formula, space group, case, functional, remark, result, experiment
WN, Fm-3m, -, optB88-vdW, -, heat of formation 0.12 eV/atom, WN (phase not stated): formation enthalpy -24 kJ/mol
GaSb, -, -, r2SCAN meta-GGA, -, Hill-averaged shear modulus G_H 31.86 GPa; Young's modulus E in the Hill approximation 79.42 GPa; C11 83.52 GPa; C12 36.60 GPa; C44 39.10 GPa, "shear modulus 34 GPa (polycrystal, 298 K), Young's modulus 88 GPa (zincblende, isotropic polycrystal average), C11 88.3 GPa (zincblende, 300 K), C12 40.4 GPa (cubic, 298 K), C44 43.16 GPa (single crystal, 298 K)"
hcp Co, -, -, GGA-PBEsol, doubtful, Fermi-surface average of v_F 3.458 10⁵ m/s, -
Ag2In2GeS6, "Cc, No. 9", +2.25% shear strain between [010] and [001], GGA-PBEsol, -, conduction-band effective mass 0.18 m_0, -
Zn3CSe, "P3m1, No. 156", -, GGA-PBEsol, -, heat of formation 0.30 eV/atom, -
ordered CuSe0.5Te0.5, "P-6m2, No. 187", -0.8% uniaxial strain along [0001], DFT-LDA, -, average volume per atom 18.0 Å³/atom, -
Al3RhN, "Pm-3m, No. 221", on the lattice of Fe3RhN, DFT-LDA, -, bulk elastic modulus 340 GPa, -
Sb, "Pm-3m, No. 221", started as P21/m, WC, doubtful: it includes the strain energy of another functional's geometry, ΔE relative to Pm-3m -12.38 meV/atom, -
Au2In2SSe3, C2, -, DFT-LDA, doubtful, harmonic mean of the directional hole effective masses 0.351 m_0, -
Ta2O5, "Cm, No. 8", +3% shear strain between [010] and [001], HSE06@PBE, -, calculated E_g (direct) 5.050 eV, "unstrained Ta2O5 (Amm2): band gap 4.0 eV (powder, diffuse reflectance)"
ZnAl2GeO6, "P-6m2, No. 187", at 1.5 GPa, r2SCAN+D3(BJ), -, volume strain ε_V -1.214 %, -
La2FeGaO6, "R-3, No. 148", -, GGA-PBE, not the ground state, heat of formation -2.49 eV/atom, -
Ni2GeSi, Pmc21, -1.5% uniaxial strain along [010], GGA-PBEsol, -, density of states N(E) averaged over approximately E_F ± 0.2 eV 0.259 states/eV per atom; strain energy E_s 1.020 meV/atom; uniaxial stress σ (positive in tension) -1.744 GPa, -
NaBiTi2O6, "P4mm, No. 99", -, MACE-MPA-0 (machine-learned potential), -, C11 185.7 GPa; C12 21.63 GPa; C13 34.87 GPa; C33 34.17 GPa; C44 -1.23 GPa, -
YbReMnSb2, P3m1, at 1 GPa, CHGNet 0.3.0 (machine-learned potential), doubtful: it relaxed to a cell whose proportions differ from the given one's by over 8%, average volume per atom 22.5 Å³/atom, -
InAlO3, "C2/m, No. 12", -, GGA-PBEsol, doubtful, harmonic mean of the directional hole effective masses 4.325 m_0, -